Sr2NbTiO6 [P4/mmm], at 6 GPa; PBEsol; calculated bandgap energy: 0.00 eV
SiS2 [P63/mmc]; optB88-vdW; near-Fermi-level density of states (DOS, window half-width ≈ 0.2 eV): 0.126 states/eV per atom; E − E(Ibam): 565.7 meV atom⁻¹
InGaO3 [R-3]; PET-OMAD-S+D3(BJ) (machine-learned potential); cell volume per atom: 11.0 Å^3/atom; vs measured: InGaO3 (P63/mmc): volume = 11.42 Å³/atom (diffraction)
H2ZnO2, free-standing 2D crystal, biaxial strain ε_∥ = +0.5%; PBE+D3; calculated bandgap energy: 2.94 eV
Ru2PtCuAl2 [P-4m2], with the lattice vectors of Co2PtCuAl2; PBEsol; average distance from each atom to its closest neighbor: 2.424 angstrom; average nearest-neighbor distance at the 10-coordinate Ru site: 2.684 angstrom
cubic CsPbCl3, +0.8% equibiaxial strain in (111); PBEsol; cell volume per atom: 35.5 Å^3/atom; vs measured: unstrained CsPbCl3 (Pm-3m): volume = 35.22 Å³/atom (diffraction)
Sr2Hg4CdAl [R-3m]; PET-OMAD-S (machine-learned potential); G_VRH: 6.80 GPa; aggregate Young's modulus Y (VRH): 19.38 GPa; elastic stiffness c11: 51.74 GPa; elastic stiffness c12: 38.47 GPa; elastic stiffness c13: 37.11 GPa; elastic stiffness c33: 56.78 GPa
MnFe4Co3 [Pm], uniaxial strain ∥ [001]: -1.5%, transverse dimensions constant; PBE; calculated bandgap energy: 0.00 eV
TiNbCu3 [I4mm], +2.25% shear, axes [110] and [001]; PBEsol; calculated bandgap energy: 0.00 eV
GaSe, free-standing 2D crystal, uniaxial Δa/a_0 = +1.6% at fixed transverse dimensions, with a the shortest lattice vector; PET-MAD-S 1.6+D3(BJ) (machine-learned potential); lowest Γ-point phonon frequency excluding acoustic modes (imaginary reported as negative): 53.20 1/cm
M'-LuTaO4 [P2/c], at 5 GPa; SevenNet-l3i5 (machine-learned potential); ΔH relative to P-4m2: -165.8 meV atom⁻¹
Ga2InN3 [P-3m1], uniaxial strain ∥ [11-20]: +1%; GFN1-xTB (tight binding); cell volume per atom: 12.1 Å^3/atom
CaCd2S3 [Cmmm]; LAK; calculated bandgap energy: 0.00 eV
LaCuOSe [P4/nmm], -1.6% equibiaxial strain in (001); r2SCAN+D3(BJ); calculated smallest valence-to-conduction band gap at the same k-point: 1.888 eV; vs measured: unstrained LaCuOSe (tetragonal, P4/nmm): band gap = 2.82 eV (direct)
ordered YSc0.5In0.5N2 [P2/m]; PET-OMat-S (machine-learned potential); cell volume per atom: 13.5 Å^3/atom
Hf4ZrNbN6 [P3m1], -1.5% equibiaxial strain in (0001); r2SCAN; unit-cell parameter a: 3.137 angstrom; c lattice constant: 15.88 angstrom; crystal density: 12.05 g/cm^3; average distance from each atom to its closest neighbor: 2.225 angstrom; shortest center-to-vertex distance in the Nb coordination polyhedron: 2.254 angstrom; longest Nb bond length in the first coordination shell: 2.254 angstrom